Computed values

Calculations on EuNiIn2 (space group Cmcm) with r2SCAN yield a calculated density of 8.27 g/cm3, an energy relative to competing phases of 30 meV/atom, an atomisation energy per atom of 3.36 eV per atom and a Fermi-level density of states of 0.71 per eV per atom. With r2SCAN, we obtain for RhSnTe2 (space group R-3m) an atomic volume of 25 A^3/atom. With PBE, we obtain for a (100)-oriented RhBe surface (space group Pm-3m) a surface energy γ of 2.3 J/m². Calculations on PbTi(BO3)2 (space group R-3) with r²SCAN+rVV10 yield a total magnetic moment per atom of 0.0 Bohr magnetons per atom. With LDA, we obtain for LaFeGe3 (space group I4mm) a calculated energy gap of 0.0 eV. With VASP (PBEsol with hybrid band edges), we obtain for a crystal of GaP with zinc doping of 10^19 per cm³, thermally annealed at 475 °C following 900 °C growth at anion share 0.33 under hydrogen at 10^−1 bar a log₁₀ of the valence-band hole concentration in cm⁻³ of 18.93, a base-10 logarithm of the equilibrium solubility in cm⁻³ of 19.48 and a thermodynamic supersaturation of -0.115 eV. Calculations on BaInGeH (space group P3m1) with r²SCAN+rVV10 yield an atomic volume of 24 A^3/atom. With r2SCAN, we obtain for ThOsIrSi2 (space group P4/nmm) an atomic volume of 17 A^3/atom. With PBE, we obtain for the (311) surface of ScO (space group Fm-3m) a work function φ of 3.0 eV. Calculations on ordered Rb0.5Na0.5MgH3 (space group Fm-3m) with r2SCAN yield a ΔE_f of -0.3 eV per atom. With VASP (PBEsol), we obtain for magnesium-doped CuAlO2 with a dopant concentration of 10^20.1 cm⁻³, annealed at 500 °C after growth at 500 °C, an anion share of 1, a copper share of 0.5 and a hydrogen partial pressure of 10^−2 bar (remark: hydrogen from H2 or its compound with the anion, whichever gives it the lower chemical potential) a log₁₀ of the valence-band hole concentration in cm⁻³ of 18.36, a base-10 logarithm of the equilibrium solubility in cm⁻³ of 21.47 and a thermodynamic supersaturation of -0.465 eV. Calculations on SiTe (silicon monotelluride) (space group R3m) with r²SCAN+D4 yield a ΔE_f of 0.2 eV per atom. Calculations on RbNaTiO3 (space group Cmcm) with GW (G₀W₀@r²SCAN) yield a calculated energy gap of 6.3 eV. Calculations on Hf2N2S (space group P-3m1) with r²SCAN+rVV10 yield an atomic volume of 14 A^3/atom. With PBE, we obtain for H3CO–Si–CH2–Si(O)(O)–OH dimers a destabilization energy from strain and crowding of 0.74 eV per dimer and an ionization potential (IP) of 4.22 eV. Experiment gives Sr2Mn2O5 (Pbam) an ordered moment of 3.44 μB (for Mn, 20 K, neutron powder diffraction). Calculations on Sr2Mn2O5 (space group Pbam) with r²SCANh yield a maximum atomic magnetic moment μ_max of 3.13 μB, a magnetic polarization J of 0.00 T and a magnetic energy difference ΔE = E_other − E_FM (lowest-energy other order) of -78 meV per magnetic atom. Calculations on the (100) surface of CaNiGe3 (space group I4mm) (no spin) with r²SCAN+rVV10 yield a work function φ of 4.1 eV. With PBE, we obtain for a (0001)-oriented CeHfRe4 surface (space group P-3m1) a work function φ of 2.5 eV. With r2SCAN, we obtain for a neutral O monovacancy (V_{O}) in Al5Ge2O4(AsO4)5 (space group P1) a vacancy-induced change in total magnetic moment of 0.00 μB. With PET-MAD, we obtain for a (001)-oriented LiMgHfPd surface (space group P4/nmm) a MLIP transition-state energy for N2 dissociation on MLIP-relaxed structures of 0.11 eV, a MLIP molecular adsorption energy of N2 (MLIP-relaxed structures) of -1.36 eV and an E_ads(dissociated N2, adjacent fragments, MLIP//MLIP) of -1.80 eV. With r²SCAN+rVV10, we obtain for Hg2PtCl7 (space group P-1) a ΔE_f of -0.7 eV per atom. With r2SCAN, we obtain for ScMg3 (space group P-3m1) a ΔE_f of 0.0 eV per atom. With r²SCAN+rVV10, we obtain for Li2PtBi (space group F-43m) a ΔE_f of -0.5 eV per atom. Calculations on Ba2Ir (space group I4/mcm) with PBE yield a calculated density of 7.46 g/cm3, an atomisation energy per atom of 3.71 eV per atom and a Fermi-level density of states of 0.60 per eV per atom. With HSE06+D3, we obtain for NbSe2Br2 (space group P-1) a total magnetic moment per atom of 0.0 Bohr magnetons per atom. With r2SCAN, we obtain for Th3Rh (space group Pnma) a ΔE_f of -0.5 eV per atom. With r²SCAN+rVV10, we obtain for Mg2PtTe (space group R-3m) a calculated density of 7.01 g/cm3, an energy relative to competing phases of 450 meV/atom, an atomisation energy per atom of 3.57 eV per atom and a Fermi-level density of states of 0.24 per eV per atom. Calculations on TlAlO2 (space group R32) with r²SCAN with spin-orbit coupling yield a VBM spin splitting (r2SCAN) of 0.000 meV, a Rashba parameter at the VBM (r2SCAN) of 0.00 eV Å, a conduction-band-edge spin splitting calculated with r²SCAN of 92 meV and a valence-band-edge valley splitting calculated with r²SCAN of 0.000 meV. With our DFT code (r²SCAN), we obtain for 450 °C-annealed GaSb with a GaAs content of 45% and zinc doping of 10^17.8 cm⁻³ (growth conditions: 700 °C, anion share 0.5, 10^−1 bar hydrogen) a log₁₀ of the valence-band hole concentration in cm⁻³ of 17.76 and a thermodynamic supersaturation of -1.11 eV. With HSE06+D3, we obtain for Pb2Cu2Ge3O9 (space group P3) a total magnetic moment per atom of 0.0 Bohr magnetons per atom. With DD-r²SCANH with spin-orbit coupling, we obtain for La(OH)2Cl (space group P21/m) a calculated energy gap of 8.0 eV. With HSE06, we obtain for BiIO6 (space group R3) a calculated smallest direct gap of 2.51 eV.